First-principles data

α-strontium metasilicate (space group C2/c), point defect H(i); r²SCAN; binding energy of one added H atom: -2.21 eV; volume that one added H atom takes up: 1.0 Å³; change of the cell's net moment with one H atom added: 1 μB
Zr8C3N4 (space group C2/m), isolated Mo solute atom; r²SCAN; heat of solution of Mo: 2.00 eV; heat of solution of Mo at saturation: 2.00 eV; change of volume by one atom of Mo: -5.4 Å³
Rb4SrI6 (space group R-3c), (10-10) surface; r²SCAN+rVV10; surface energy: 0.23 J/m²
Ba3ZrTi2O9 (space group P6_3/mmc); r²SCAN; shear modulus: 79 GPa; Young's modulus: 201 GPa
MgNi2Sb (space group P6_3/mmc), (0001) surface, ISPIN = 1; r²SCAN; surface energy: 1.14 J/m²
La6MoO12 (space group R-3); TASK; theoretical excess of the least direct gap over the band gap in TASK: 0.02 eV
Sr3Ga2P4 (space group C2/c); r²SCAN; bulk modulus: 54 GPa
CdSn2As2 (space group R-3m); r²SCAN+rVV10; density: 6.85 g/cm³; energy above competing phases: 40 meV/atom; cohesive energy: 2.98 eV/atom; states at Fermi level: 0.26 per eV per atom
1T-vanadium(IV) selenide (space group P-3m1); r²SCAN+rVV10 (remark: the magnetic order is undecided); net magnetic moment: 0.36 μB per atom
Ca6MnN5 (space group P6_3/mcm), (10-11) surface; r²SCAN; surface energy: 1.09 J/m²
KAuS (space group Cmcm); r²SCAN+rVV10; volume: 26.3 Å³ per atom [experiment: volume 26.89 Å³/atom (diffraction)]
Ag2HgGeSe3S (space group Cm); r²SCAN+rVV10; density: 6.30 g/cm³; energy above competing phases: 24 meV/atom; cohesive energy: 3.02 eV/atom
YW15C16 (space group Fmm2); r²SCAN; shear modulus: 241 GPa; Young's modulus: 593 GPa
Rb2ErCl5 (space group Pnma), (001) surface; r²SCAN+rVV10; surface energy: 0.18 J/m²
Sr4Os6O19 (space group I23); r²SCAN; shear modulus: 51 GPa; Young's modulus: 135 GPa
Zr5Sn3Si (space group P63/mcm), (11-20) surface; r²SCAN; surface energy: 1.63 J/m²
Bi10Se3 (space group R-3m); HSE06+D3; volume: 30.7 Å³ per atom
rhodium diselenide (RhSe2) (space group Pnma), (1 0 1) surface; RPBE (remark: on (101), C next to Rh, H to Rh and Se); barrier to splitting gaseous CH4 in RPBE: 1.52 eV; transition-state energy for splitting CH4 in RPBE: 1.52 eV
platinum (Pt), ISPIN = 1; r²SCAN+rVV10; density: 21.43 g/cm³; cohesive energy: 6.12 eV/atom [experiment: Pt (Fm-3m): cohesive energy 565.7 kJ/mol; Pt (fc cubic, Fm-3m): density 21.5 g/cm³ (293 K)]
HgBeTe2 (space group I-42d); r²SCAN+rVV10, harmonic; lowest optical phonon at Γ (negative if imaginary) by r2SCAN: 32 cm⁻¹; highest phonon at Γ without the LO shift by r2SCAN: 458 cm⁻¹; lowest phonon among the waves that double the cell (negative if imaginary) by r2SCAN: 26 cm⁻¹; most imaginary phonon (negative, or 0 if there is none) by r2SCAN: 0 cm⁻¹; top of the phonon spectrum by r2SCAN: 458 cm⁻¹; mean phonon frequency by r2SCAN: 177 cm⁻¹
Fe4Al3Si (space group P-1), (1 0 0) surface; RPBE; adsorption energy of O by RPBE: -1.54 eV; adsorption energy of N by RPBE: -0.72 eV; adsorption energy of N less that of O by RPBE: 0.826 eV
PbSi26C27 (space group F-43m), (1 0 0) surface; r²SCAN (remark: may be polar); surface energy: 3.22 J/m²
trigonal strontium digermanide, (11-22) surface; r²SCAN+rVV10; work function: 3.17 eV
CuInSiS4 (space group I-4); HSE; net magnetic moment: 0.00 μB per atom